First-principles data

Task: estimate the DFT (PBEsol) result for a 2D sheet of Sn3HfSe6S2 (biaxial strain ε_∥ = +1.5%).
Answer: calculated smallest direct gap 0.298 eV

Q: What does DFT (PBE) give for RbYS2 [R-3m] (-1% biaxial strain in the (11-20) plane)?
A: The volume is 27 Å³ per atom.
Experiment gives unstrained RbYS2 (R-3m) a volume of 26.95 Å³/atom (302 K, diffraction).